Calculated properties

Calculations on Pb₂MnO₄ (Fmm2) with r2SCAN+rVV10 yield a mean atomic volume of 13.2 Å³/atom. Measurements on Pb2MnO4 (P-421c) find a volume of 14.98 Å³/atom (diffraction).